{"compound": "MoReSSe3", "space_group": "P3m1", "method": "r2SCAN+D3(BJ)", "lowest q = 0 optical phonon frequency ν_opt (minus sign if imaginary) [cm-1]": 27.48}
{"compound": "CuTaTi", "space_group": "P4/nmm", "method": "vdW-DF2", "mean density of states in a window of roughly ±0.2 eV centred on EF [states/eV per atom]": 1.012}
{"compound": "Mg2Zn2SeTe3", "space_group": "R3m", "system": "+1% uniaxial strain along [11-20]", "method": "PET-MAD-S 1.6 (machine-learned potential)", "lowest q = 0 optical phonon frequency ν_opt (minus sign if imaginary) [cm-1]": 30.87}
{"compound": "Pd2PtMg", "space_group": "P4/mmm", "system": "+1% biaxial strain in the (001) plane", "method": "HSE06", "lowest q = 0 optical phonon frequency ν_opt (minus sign if imaginary) [cm-1]": 115.8}
{"compound": "zinc metagermanate", "space_group": "Amm2", "method": "MN12-L", "computed smallest direct gap [eV]": 1.573}
{"compound": "ZnNb2C", "space_group": "P6_3/mmc", "method": "PBEsol", "lowest q = 0 optical phonon frequency ν_opt (minus sign if imaginary) [cm-1]": 69.20}
{"compound": "Si4GeSn3", "space_group": "R3m", "system": "+1% biaxial strain in the (0001) plane", "method": "r²SCAN", "a-axis lattice constant [angstrom]": 4.185, "unit-cell edge length c [angstrom]": 41.07, "crystal density [g/cm³]": 4.327, "mean nearest-neighbour distance [angstrom]": 2.507, "minimum first-shell distance around Sn [angstrom]": 2.575, "longest Sn bond length in the first coordination shell [angstrom]": 2.720}
{"compound": "InCdGaF6", "space_group": "P312", "method": "PET-MAD-S 1.6 (machine-learned potential)", "volume per atom [Å3/atom]": 17.2}
{"compound": "Eu3Mg2Cu2P4", "space_group": "P-3m1", "method": "HSE06", "remark": "doubtful", "computed energy band gap [eV]": 0.26}
{"compound": "BaCaCuAg", "space_group": "Amm2", "system": "on the lattice of BaCaAuAg", "method": "r2SCAN+SOC", "mean density of states in a window of roughly ±0.2 eV centred on EF [states/eV per atom]": 0.623, "average Fermi velocity [10⁵ m/s]": 4.493}
{"compound": "ZrMo3Ga2C2", "space_group": "P3m1", "method": "r²SCAN", "electrical resistivity at 300 K [μΩ·cm]": 52.8}
{"compound": "CuNiRuTa", "space_group": "Pmmm", "system": "-0.8% biaxial strain in the (001) plane", "method": "HISS", "lowest q = 0 optical phonon frequency ν_opt (minus sign if imaginary) [cm-1]": 125.7}
{"compound": "r-boron nitride", "measured": "optical gap 5.95 eV (3-layer polytype, 8 K, micro-photoluminescence)", "method": "TASK", "computed energy band gap [eV]": 5.65}
{"compound": "MgCdZn2O4", "space_group": "I-4m2", "method": "PBEsol", "elastic constant C33 [GPa]": 267.9, "elastic constant C44 [GPa]": 78.25, "ν_VRH": 0.318, "longitudinal wave speed cL in a polycrystal [km/s]": 6.303, "polycrystalline transverse sound velocity [km/s]": 3.256, "Debye temperature from elastic constants [K]": 494.0}
{"compound": "Cd2Pb2SSe3", "space_group": "P3m1", "method": "HSE06", "computed smallest direct gap [eV]": 2.106}
{"compound": "GaInS3", "space_group": "P6_3/mmc", "measured": "GaInS3 (P61): band gap 2.73 eV (imaging spectroscopic ellipsometry)", "method": "HSE06", "computed energy band gap [eV]": 0.87}
{"compound": "Ru6Ge2Si", "space_group": "P-6", "method": "PBEsol", "mean density of states in a window of roughly ±0.2 eV centred on EF [states/eV per atom]": 0.816, "G_VRH [GPa]": 89.90, "Young's modulus (Voigt–Reuss–Hill average) [GPa]": 240.4, "elastic constant C11 [GPa]": 346.9, "elastic constant C12 [GPa]": 227.3, "elastic constant C13 [GPa]": 172.9}
{"compound": "PbMgF6", "space_group": "R-3", "system": "on the lattice of CdPbF6", "method": "optPBE-vdW", "computed energy band gap [eV]": 2.56}
{"compound": "VWN", "space_group": "P3m1", "method": "PBEsol", "lowest q = 0 optical phonon frequency ν_opt (minus sign if imaginary) [cm-1]": 144.8, "basal-plane ρe-ph at 300 K [μΩ·cm]": 23.64, "300 K lattice-scattering resistivity along c [μΩ·cm]": 18.26, "electron-phonon coupling parameter": 0.941, "electron mean free path λ (300 K) [nm]": 2.784}
{"compound": "Y2ScInN4", "space_group": "Pmm2", "system": "-1.2% uniaxial strain along [001]", "method": "LDA", "computed smallest direct gap [eV]": 0.689}
{"compound": "Al4TeS3", "space_group": "Cm", "method": "r2SCAN+D3(BJ)-ATM", "formation energy per atom [eV per atom]": -0.85}
{"compound": "AlZn3Li2", "space_group": "R-3m", "method": "PBEsol", "mean density of states in a window of roughly ±0.4 eV centred on EF [states/eV per atom]": 0.263, "max. Γ phonon freq. (computed cell) [cm-1]": 389.3}
{"compound": "Hg5Mg2Te7", "space_group": "R3m", "method": "PBEsol", "lowest q = 0 optical phonon frequency ν_opt (minus sign if imaginary) [cm-1]": 13.18, "average lattice thermal conductivity at 300 K [W/(m·K)]": 1.439, "lattice contribution to the thermal conductivity normal to the c axis at 300 K [W/(m·K)]": 1.597, "κL along the c axis at 300 K [W/(m·K)]": 1.122, "mean phonon thermal conductivity κph at 300 K, excluding phonon-isotope scattering [W/(m·K)]": 1.448}
{"compound": "Ta2SiC", "space_group": "Immm", "method": "PBEsol", "formation energy per atom [eV per atom]": -0.22}